First-principles data

DFT-PBEsol predicts that Ta6AsP5 (P-62m) (+3% uniaxial strain along [0001]) has a V/N of 15.8 Å3/atom. DFT (LDA) predicts that CaF2-type NiSi2 (at 4 gigapascals) has a DOS near E_F (about ±0.2 eV) of 0.297 states/eV per atom and a Fermi-surface average of v_F of 6.823 10⁵ m/s. PBE+D3 predicts that rhombohedral ordered In0.5Ga0.5Se (R3m, no. 160) has a VRH shear modulus G of 17.73 GPa, an aggregate Young's modulus Y (VRH) of 44.40 GPa, a C11 of 74.98 GPa, a C12 of 21.33 GPa and a C13 of 12.49 GPa. MACE-MPA-0 (machine-learned potential) gives trigonal Pb2CdS3 (P-3m1, no. 164) a C44 of 27.00 GPa, a ν (Hill average) of 0.341, a speed of sound (longitudinal, polycrystalline) of 3.454 km/s, a v_t (polycrystal) of 1.696 km/s and an elastic-constant Debye temperature T_D of 194.4 K. WC predicts that shandite-type Rh3Pb2Se2 has a DOS near E_F (about ±0.2 eV) of 0.467 states/eV per atom. DFT-r2SCAN gives L12 MnNi3 (Pm-3m) a DOS near E_F (about ±0.2 eV) of 0.483 states/eV per atom, a spin polarisation of the electronic states near the Fermi level of -27.47 % and a maximum atom-resolved spin moment of 3.619 Bohr magnetons. In experiments on it, the ordered moment is 3.5 μB (for Mn, roughly). DFT-PBEsol gives cubic Fe3NiN (Pm-3m, no. 221) a magnetic moment of 1.51 μ_B/atom. Measurements on Fe3NiN (Pm-3m) find a saturation moment per atom of 1.43 μB (powder). PBE0@PBE gives cubic MgAg6Cl8 (Fm-3m, no. 225) (-0.8% (110) biaxial strain) a computed minimum direct energy gap of 3.369 eV. DFT-PBE predicts that rhombohedral PtNi4Si10 (R-3m, no. 166) has a DOS near E_F (about ±0.4 eV) of 0.286 states/eV per atom. DFT-PBEsol gives monoclinic LuVMo2 (P2/m, no. 10) a heat of formation of 0.28 eV/atom. PET-MAD-S 1.6 (machine-learned potential) gives trigonal ordered In0.5Ga0.5As (P3m1, no. 156) a VRH shear modulus G of 31.66 GPa, an aggregate Young's modulus Y (VRH) of 80.38 GPa, a C11 of 101.0 GPa, a C12 of 40.69 GPa, a C13 of 27.87 GPa and a C33 of 129.2 GPa. SevenNet-0+D3(BJ) (machine-learned potential) predicts that monoclinic MgNb2O6 (P21/c, no. 14) has a bulk elastic modulus of 133 GPa. SCAN predicts that B1 AgCl (remark: without LO-TO splitting) has a top zone-centre optical mode of 119 cm-1. In experiments on AgCl (Fm-3m), the highest zone-centre phonon is 119 cm⁻¹ (25 K, far-infrared reflection). DFT (LDA) predicts that orthorhombic WCrSiN (Pmm2, no. 25) has a magnetic moment of 0.00 μ_B/atom. DFT-PBE predicts that rhombohedral LaAl2BO6 (R32, no. 155) has a V/N of 10.3 Å3/atom. DFT-PBEsol predicts that cubic CdS (F-43m, no. 216) (at 2 gigapascals) has a m_e* of 0.11 m₀. As measured, CdS (P63mc) at ambient pressure has an electron mass of 0.2 m_e (0 K).